crystal & symmetry & system & experimental value & method & remark & mean atomic volume [A^3/atom] \\
\hline
C10H6Tl2F4N4 & C2/m & at 3 GPa & - & HSE06+D3(BJ) & - & 11 \\
hafnium titanium niobium nitride (Hf$_{2}$Ti$_{2}$NbN$_{5}$) & R$\bar{3}$m, No. 166 & +2.4% biaxial strain in the (0001) plane & - & DFT (r2SCAN) & - & 11 \\
KMg$_{4}$PAs$_{2}$ & P4/mmm, No. 123 & at 2 GPa & - & DFT (r2SCAN) & - & 23 \\
ZrHf4Co & P4/mmm & -2.4% uniaxial strain along [001] & - & SevenNet-l3i5 (machine-learned potential) & - & 20 \\
rubidium iron selenide (Rb$_{2}$FeSe$_{2}$) & Ibam, No. 72 & - & - & DFT (r2SCAN) & - & 32 \\
GeC2P4 & Pn-3m & - & - & DFT-PBEsol & - & 64 \\
Ta4Pd & I4/m & at 5 GPa & - & BEEF-vdW & - & 17 \\
CuCNTe & P6$_{3}$mc, No. 186 & - & - & DFT-PBEsol & - & 23 \\
alpha-O & C2/m & -1% uniaxial strain along [010] & - & BEEF-vdW & - & 18 \\
C$_{4}$H$_{8}$N$_{2}$Te$_{4}$ & C2/m, No. 12 & - & - & rVV10 & - & 16 \\
Y-Ni-In compound YNiIn & C2/m, No. 12 & - & - & DFT-PBEsol & - & 20 \\
V2Cu3Ni3 & Pmmm & +1.2% uniaxial strain along [010] & - & PET-OMat-S (machine-learned potential) & doubtful: it relaxed to a cell whose proportions differ from the given one's by over 8% & 12 \\
Hf-V-Co compound Hf$_{3}$VCo$_{4}$ & P4/mmm, No. 123 & +1% biaxial strain in the (001) plane & - & DFT-PBEsol & - & 14 \\
Ge & Im-3m & - & Ge (Fd-3m): volume = 22.64 Å³/atom (298 K, diffraction) & GFN1-xTB (tight binding) & - & 18 \\
ScB$_{6}$As$_{7}$ & R3, No. 146 & - & - & GFN1-xTB (tight binding) & - & 13 \\
alpha-tetrathiafulvalene (C$_{6}$H$_{4}$S$_{4}$) & P2$_{1}$/c, No. 14 & - & volume = 13.85 Å³/atom (98 K, diffraction) & PET-OMAD-S+D3(BJ) (machine-learned potential) & - & 12 \\
lanthanum chromium aluminum oxide (LaCr$_{2}$AlO$_{6}$) & R3, No. 146 & - & - & MACE-MPA-0+D3(BJ) (machine-learned potential) & not the ground state & 11 \\
SbAl$_{4}$PAs$_{4}$ & Imm2, No. 44 & at 6 GPa & - & DFT-PBEsol & - & 22 \\
SnPtS$_{3}$Te & P3m1, No. 156 & +1.6% uniaxial strain along [11-20] & - & rev-vdW-DF2 & - & 23 \\
platinum indium silicide (PtInSi) & P4/nmm, No. 129 & +0.75% uniaxial strain along [110] & - & MACE-MPA-0 (machine-learned potential) & - & 19 \\
Ca3SiO & Imma & -1.5% biaxial strain in the (010) plane & unstrained Ca3SiO (Pnma): volume = 20.98 Å³/atom (diffraction) & MACE-MPA-0 (machine-learned potential) & - & 21 \\
Hf-Fe-Al compound HfFe$_{2}$Al & Fm$\bar{3}$m, No. 225 & -1% uniaxial strain along [110] & - & DFT-PBEsol & - & 13 \\
NdCu₂GeP & I4mm & - & - & PET-OMat-S (machine-learned potential) & - & 17 \\
W-Mo-Al-Ga compound W$_{2}$Mo$_{4}$AlGa & P$\bar{1}$, No. 2 & P-1 order & - & DFT (r2SCAN) & - & 15 \\
Zr$_{2}$TiS$_{3}$Se$_{3}$ & R3, No. 146 & -1% uniaxial strain along [11-20] & - & HSE06+D3 & - & 23 \\
Mg$_{2}$STe & Cm, No. 8 & - & - & hybrid DFT (HSE06) & - & 28 \\
Ba2RuPbS6 & P4/mmm & at 1 GPa & - & DFT (r2SCAN) & - & 25 \\
In5AlN3Sb3 & P3m1 & - & - & DFT (r2SCAN) & - & 23 \\
PtPdGeSi & P4mm & - & - & MACE-MPA-0 (machine-learned potential) & - & 15 \\
calcium magnesium gold nitride (Ca$_{2}$MgAuN) & P4/mmm, No. 123 & - & - & SevenNet-l3i5 (machine-learned potential) & - & 20 \\
CSe & Pnma, No. 62 & - & - & r2SCAN+rVV10 & - & 27 \\
barium strontium ruthenium oxide (BaSrRu$_{2}$O$_{6}$) & P6$_{3}$/mmc, No. 194 & at 6 GPa & - & DFT-PBEsol & - & 12 \\